Computed values

[DFT (PBE)] RbKHgO2 (space group I4mm), +2.4% uniaxial strain along [001], other dimensions held: lowest optical phonon at the zone centre (negative if imaginary) = 62.63 cm⁻¹, mean electronic relative permittivity = 2.998, long-wavelength refractive index (mean over directions) = 1.732
[DFT (PBE)] Ga3PAs2 (space group Cm), +2% uniaxial strain along [010], other dimensions held: lowest optical phonon at the zone centre (negative if imaginary) = 65.53 cm⁻¹
[DFT (PBEsol)] Re2Zn (space group I4/mmm): lowest optical phonon at the zone centre (negative if imaginary) = 186.5 cm⁻¹
[MACE-MPA-0 (machine-learned potential)] Mg4GeSiO8 (space group F-43m), on the lattice of Mg4SnSiO8: lowest optical phonon at the zone centre (negative if imaginary) = 165.7 cm⁻¹
[SevenNet-l3i5 (machine-learned potential)] HfTaCSi (space group R3m): lowest optical phonon at the zone centre (negative if imaginary) = 100.2 cm⁻¹
[PET-OMat-S (machine-learned potential)] ScNbGe4 (space group I422): lowest optical phonon at the zone centre (negative if imaginary) = 75.53 cm⁻¹
[PET-OMat-S (machine-learned potential)] CaCrCl5 (space group C2/c): lowest optical phonon at the zone centre (negative if imaginary) = -25.68 cm⁻¹
[MACE-MPA-0 (machine-learned potential)] MgCd2O3 (space group P-3m1), +2% biaxial strain in the (0001) plane, other dimensions held: lowest optical phonon at the zone centre (negative if imaginary) = 81.49 cm⁻¹
[rigid-ion Morse (force field)] MgZnO2 (space group P4/mmm), -1.5% biaxial strain in the (001) plane: lowest optical phonon at the zone centre (negative if imaginary) = 211.8 cm⁻¹
[vdW-DF-C09] HfPtS4 (space group P2/m), +2% biaxial strain in the (100) plane, other dimensions held: lowest optical phonon at the zone centre (negative if imaginary) = -78.71 cm⁻¹
[PET-OMAD-S (machine-learned potential)] WS2 (tungsten disulfide), two-dimensional structure, +3% biaxial strain in its plane: lowest optical phonon at the zone centre (negative if imaginary) = 261.5 cm⁻¹
[MACE-MPA-0 (machine-learned potential)] InYO3 (space group P3m1): lowest optical phonon at the zone centre (negative if imaginary) = 106.6 cm⁻¹
[GFN1-xTB (tight binding)] GeSi5 (space group Imm2), +3% uniaxial strain along [001], other dimensions held: lowest optical phonon at the zone centre (negative if imaginary) = 103.8 cm⁻¹
[SevenNet-0 (machine-learned potential)] Co2AgCu (space group P-6m2): lowest optical phonon at the zone centre (negative if imaginary) = 52.96 cm⁻¹
[GFN1-xTB (tight binding)] SiC (silicon carbide) (space group Pmma) (remark: doubtful: it relaxed to a cell whose proportions differ from the given one's by over 8%): lowest optical phonon at the zone centre (negative if imaginary) = 166.9 cm⁻¹
[DFT (PBEsol)] ZrGeO4 (zirconium germanate) (space group I-4m2), at 8 GPa: lowest optical phonon at the zone centre (negative if imaginary) = 160.5 cm⁻¹, mean electronic relative permittivity = 4.340, long-wavelength refractive index (mean over directions) = 2.083, birefringence (extraordinary less ordinary index) = 0.019
[DFT (PBEsol)] InGaAlP3 (space group P3m1): lowest optical phonon at the zone centre (negative if imaginary) = 56.78 cm⁻¹
[DFT (PBE)] TiAg3 (space group Pm-3m): lowest optical phonon at the zone centre (negative if imaginary) = 92.34 cm⁻¹
[MEAM (force field)] MnFeCo (space group P3m1): lowest optical phonon at the zone centre (negative if imaginary) = 93.49 cm⁻¹
[PET-OMat-S (machine-learned potential)] Ni3Ag3In2 (space group Pm): lowest optical phonon at the zone centre (negative if imaginary) = 63.24 cm⁻¹
[MACE-MPA-0 (machine-learned potential)] hcp iridium (space group P6_3/mmc): lowest optical phonon at the zone centre (negative if imaginary) = 99.86 cm⁻¹
[SevenNet-0 (machine-learned potential)] RuCo3 (space group Cmc2_1): lowest optical phonon at the zone centre (negative if imaginary) = 94.01 cm⁻¹
[DFT (PBEsol)] β-Si3N4 (space group P63/m), -2.4% biaxial strain in the (10-10) plane: lowest optical phonon at the zone centre (negative if imaginary) = 167.8 cm⁻¹, mean electronic relative permittivity = 4.290 [observed: unstrained Si3N4 (P63/m): electronic permittivity 4]
[MACE-MPA-0 (machine-learned potential)] La3TiAl2O9 (space group Cmmm): lowest optical phonon at the zone centre (negative if imaginary) = 68.02 cm⁻¹